{"compound": "In3 Sc4 Te1", "space_group": "Cmmm, #65", "method": "DFT (PBEsol)", "enthalpy of formation [eV per atom]": -0.4}
{"compound": "Fe12 Si5", "space_group": "R32, #155", "method": "LAK", "electronic density of states near the Fermi level (within about 0.4 eV) [states/eV per atom]": 0.461, "spin polarization P close to the Fermi level [%]": -50.31, "maximum site-projected spin moment [μ_B]": 2.843}
{"compound": "Cd1 Pb5 S3 Se3", "space_group": "P4/mmm, #123", "method": "r2SCAN meta-GGA", "remark": "without LO-TO splitting", "highest-frequency Γ mode without LO–TO splitting [1/cm]": 204}
{"compound": "Ta2TiGe3C6", "space_group": "P3m1", "method": "r2SCAN meta-GGA", "enthalpy of formation [eV per atom]": 0.2}
{"compound": "Au3 In1 O6", "space_group": "P-1, #2", "method": "DFT (PBEsol)", "remark": "doubtful: it relaxed to a cell whose proportions differ from the given one's by over 8%", "mean atomic volume [Å^3/atom]": 14}
{"compound": "Au1 Sn1 Zr6", "space_group": "Pm-3, #200", "method": "DFT (PBEsol)", "mean atomic volume [Å^3/atom]": 21}
{"compound": "Ta2Pd3Au4", "space_group": "C2/m", "method": "r2SCAN meta-GGA", "mean atomic volume [Å^3/atom]": 16}
{"compound": "Al2 C6 Cl10 N2 S4", "space_group": "P-1, #2", "method": "HSE06+D3(BJ)", "mean atomic volume [Å^3/atom]": 22, "expt.": "volume = 22.63 Å³/atom (293 K, diffraction)"}
{"compound": "P1 W1", "space_group": "Fm-3m, #225", "method": "DFT-LDA", "electronic density of states near the Fermi level (within about 0.2 eV) [states/eV per atom]": 1.053, "mean Fermi velocity ⟨vF⟩ [10⁵ m/s]": 5.483}
{"compound": "Fe1 Rh1 Zr2", "space_group": "Cmmm, #65", "method": "DFT (PBEsol)", "mean atomic volume [Å^3/atom]": 16}
{"compound": "B2 ErZn", "space_group": "Pm-3m", "system": "on the lattice of YZn", "method": "r2SCAN meta-GGA", "electronic density of states near the Fermi level (within about 0.2 eV) [states/eV per atom]": 1.709, "mean Fermi velocity ⟨vF⟩ [10⁵ m/s]": 1.849, "spin polarization P close to the Fermi level [%]": -59.69, "maximum site-projected spin moment [μ_B]": 2.769}
{"compound": "Al1 Cd2 Cu1 Te4", "space_group": "I-42m, #121", "method": "DFT (PBEsol)", "mass per unit volume [g/cm³]": 5.639, "nearest-neighbor distance averaged over all atoms [angstrom]": 2.641, "unit cell dimension a [angstrom]": 6.217, "unit-cell parameter c [angstrom]": 12.58, "average Cu-site bond length (4 nearest neighbors) [angstrom]": 2.577}
{"compound": "Cu1 In1 O8 W2", "space_group": "C2/c, #15", "method": "r2SCAN meta-GGA", "remark": "doubtful: it includes the strain energy of another functional's geometry", "enthalpy of formation [eV per atom]": -2.0}
{"compound": "Al3 Co3 Ti2", "space_group": "P4mm, #99", "method": "HSE06 hybrid DFT", "remark": "doubtful: it includes the strain energy of another functional's geometry", "enthalpy of formation [eV per atom]": -0.2}
{"compound": "Ni2 Pb1 Y1", "space_group": "P6_3/mmc, #194", "system": "keeping the YNi2Ga lattice", "method": "SCAN+rVV10", "electronic density of states near the Fermi level (within about 0.2 eV) [states/eV per atom]": 0.501}
{"compound": "Ba1 Fe1 O6 Pt1", "space_group": "P-31c, #163", "method": "DFT (PBEsol)", "net magnetization [μB per atom]": 0.2}
{"compound": "Ag2 Cu4 Pt1", "space_group": "Imm2, #44", "method": "DFT-LDA", "electronic density of states near the Fermi level (within about 0.2 eV) [states/eV per atom]": 0.327}
{"compound": "BaMgNH", "space_group": "P63mc", "method": "PET-MAD-S 1.6 (machine-learned potential)", "second-order elastic constant C44 [GPa]": 41.71, "VRH Poisson's ratio": 0.221, "polycrystalline longitudinal elastic wave velocity vl [km/s]": 4.858, "transverse elastic wave velocity in the polycrystal [km/s]": 2.909, "Debye temperature from elastic wave velocities [K]": 367.8}
{"compound": "Al2Te2ClBr", "space_group": "Cm", "method": "rVV10", "hole eff. mass (directional harmonic avg.) [m_e]": 0.519, "Hill shear modulus [GPa]": 7.61, "Young's modulus (Voigt–Reuss–Hill average) [GPa]": 19.55, "VRH Poisson's ratio": 0.285}
{"compound": "Be2CuScTe4", "space_group": "I-42m", "method": "MS2", "hole eff. mass (directional harmonic avg.) [m_e]": 0.698}
{"compound": "Al2 S1 Se1 Te1", "space_group": "P1, #1", "system": "P1 ordering, 52% unlike pairs", "method": "r2SCAN meta-GGA", "lowest photon energy hν with α ≥ 10 μm⁻¹ [eV]": 3.541, "reflectivity at 589 nm [%]": 20.24, "n(589 nm)": 2.636, "589 nm extinction coefficient": 0.000, "n(193 nm)": 2.124, "193 nm extinction coefficient": 2.057}
{"compound": "Nb1 S1", "space_group": "P-6m2, #187", "method": "HSEsol", "electronic density of states near the Fermi level (within about 0.2 eV) [states/eV per atom]": 0.496, "mean Fermi velocity ⟨vF⟩ [10⁵ m/s]": 6.974}
{"compound": "Co1 Ni1 Sn2 Sr1", "space_group": "P4/nmm, #129", "system": "-0.5% (001) biaxial strain", "method": "DFT (PBEsol)", "electronic density of states near the Fermi level (within about 0.2 eV) [states/eV per atom]": 0.873, "E(ε) − E(0) [meV per atom]": 0.333, "⟨σ∥⟩ (tension positive) [GPa]": -0.423}
{"compound": "Br4 C1", "space_group": "C2/c, #15", "system": "pressurized to 8 GPa", "method": "HSE06+BSE", "binding energy of the lowest Q = 0 exciton [eV]": 0.779, "RI at 589 nm (incl. excitons)": 2.331, "expt.": "Br4 C1 (monoclinic, C2/c) at ambient pressure: refractive index = 1.71 (at 589 nm, least principal value)"}